Simulation summary

Formula, Symmetry, Functional, Volume [Å³/atom], experiment
BeCd5Te6, P3m1, HSE06, 33.2, -
CuCN2, "R-3m, no. 166", WC, 9.9, CuCN2 (Cmcm): volume 10.86 Å³/atom (diffraction)